Calculated properties

Na2Cu2CaBi2 (space group R-3m) by r2SCAN -> volume 24.8 Å³ per atom
UMn₂Sn₂ (space group I4/mmm, no. 139) by PET-OMat-S (machine-learned potential) (remark: not the ground state; doubtful: it relaxed to a cell whose proportions differ from the given one's by over 8%) -> volume 21.7 Å³ per atom
Cu₄Zn₅ (space group I4/mmm, no. 139) by PBEsol -> volume 12.5 Å³ per atom
zinc-blende cadmium(II) selenide (space group F4̄3m, no. 216), uniaxial strain ∥ [111]: +1.5% by Stillinger-Weber (force field) -> volume 27.9 Å³ per atom; vs experimental value: unstrained CdSe (P63mc): volume 28.05 Å³/atom (diffraction)
ordered TaTe₁.₇₅S₀.₂₅ (space group Pm, no. 6), (001)-plane biaxial strain: +4.5% by r2SCAN+D3(BJ) -> volume 27.5 Å³ per atom
Eu₂PBr (space group R3̄m, no. 166), uniaxial strain ∥ [112̄0]: -1% by SevenNet-0 (machine-learned potential) -> volume 29.5 Å³ per atom; vs experimental value: unstrained Eu2PBr (R-3m): volume 30.39 Å³/atom (diffraction)
Ta₃TiMn₈W₄ (space group Pm3̄m, no. 221) by PET-OMat-S (machine-learned potential) -> volume 13.7 Å³ per atom
CB4Cl6O (space group R3m) by LDA -> volume 19.3 Å³ per atom; vs experimental value: volume 22.69 Å³/atom (292 K, diffraction)